Compound	Symmetry	System	Method	Remark	Result	lab value
tetragonal Bi2OsTi4	I4/mcm	-	PBEsol	-	shear modulus 53 GPa; Young's modulus 135 GPa	-
Sc8N5	R-3m	-	r²SCAN	-	density 3.77 g/cm³; energy above competing phases 28 meV/atom; cohesive energy 5.99 eV/atom; states at Fermi level 0.48 per eV per atom	-
Hg4SiS6	Cc	-	r2SCAN+rVV10	-	volume 23.2 Å³/atom	volume 22.96 Å³/atom (diffraction)
Mo3Pt2N	P4132	(210) surface	r²SCAN	-	surface energy 2.64 J/m2	-
orthorhombic ReTiHf(103)	Imma	-	r²SCAN	-	surface energy 2.59 J/m2	-
tetragonal CdCu2SiO4(130)	I-4	-	r²SCAN	perhaps lowered by a distortion	surface energy 0.29 J/m2	-
monoclinic Ca3UO6 (tricalcium uranate)	P21/c	-	r²SCAN	-	net moment 0.00 μB/atom	-
MgZn2-type Re2Dy	-	-	r²SCAN	-	density 16.03 g/cm³; states at Fermi level 0.69 per eV per atom	-
hexagonal Bi2In2Sr	P63/mmc	-	PBEsol	-	volume 35.3 Å³/atom	-
monoclinic SnHfO4	P2/c	-	HSE06	-	computed least direct gap 5.31 eV; density 8.29 g/cm³; energy above competing phases 28 meV/atom	-
tetragonal VMn31N32	I4/mmm	-	r²SCAN	-	largest atomic moment 3.40 μB; magnetisation 0.03 T; size of the spin polarisation at Fermi level 2 %; lead of parallel spins over the best other order -121.7 meV per magnetic atom	-
monoclinic BaZrAs2O8	C2/m	-	r²SCAN	-	electronic permittivity by r2SCAN 3.05	-
monoclinic GaBa2GeN	P21/m	neutral nitrogen vacancy, N-rich conditions	r²SCAN	-	defect formation energy 1.41 eV	-
tetragonal InPd5Se2	I4/mmm	-	rev-vdW-DF2	-	density 9.12 g/cm³; energy above competing phases 6 meV/atom; states at Fermi level 0.49 per eV per atom	-
rhombohedral AgCu17Sc	R3m	-	r²SCAN	-	net moment 0.00 μB/atom	-
orthorhombic La2CuO4 (lanthanum cuprate)	Cmce	(100) face	r²SCAN	-	surface energy 1.01 J/m2	-
rhombohedral Fe9Zr2Th	R-3m	-	r²SCAN	-	energy of formation -0.11 eV/atom	-
antiperovskite GaCo3N	-	-	r²SCAN	-	computed band gap 0.00 eV	-
CrB-type CaSi	Cmcm	-	r²SCAN	-	net moment 0.00 μB/atom	-
monoclinic PbSi23Se48	C2	gap: HSE06, wavelength: 589, thickness: 500	an independent-particle absorption spectrum (r2SCAN, shifted to HSE06's gap)	-	computed height of the onset of absorption above the band gap 0.24 eV; refractive index at 589 nm 2.47; birefringence at 589 nm 0.415	-
orthorhombic Pd6Sc5Ca	Cmmm	-	r²SCAN	-	bulk modulus 105 GPa	-
cubic EuH(311)	Fm-3m	-	r²SCAN	-	surface energy 0.64 J/m2	-
orthorhombic Ti4CaN6	Cmcm	-	r²SCAN	-	energy of formation -1.68 eV/atom	-
PrHf4N6	Cmcm	(001) surface	r²SCAN	-	surface energy 1.90 J/m2	-
ZrCu4Ag	F-43m	-	PBEsol	-	energy of formation -0.18 eV/atom	-
tetragonal BeAg2SiTe4	I-4	-	r²SCAN	-	net moment 0.00 μB/atom	-
trigonal Zr2HfLi6N6	P-31m	-	r²SCAN	-	shear modulus 124 GPa; Young's modulus 289 GPa	-
hexagonal gallium(II) sulfide	-	element: S	r²SCAN	-	energy of a vacancy of S in a face 3.27 eV	-
triclinic ReSn4Cu7Se4S8	P1	-	r²SCAN	-	net moment 0.00 μB/atom	-
Ga2SnS	I-42d	-	r²SCAN	-	net moment 0.00 μB/atom	-
rhombohedral AlGaO3	R32	-	HSE06	-	net moment 0.00 μB/atom	-
wurtzite ZnO	P63mc	-	r²SCAN	-	density 5.72 g/cm³; energy above competing phases -971 meV/atom; cohesive energy 3.79 eV/atom	density 5.606 g/cm³ (zincite), cohesive energy 728.18 kJ/mol (enthalpy of atomisation at 298.15 K)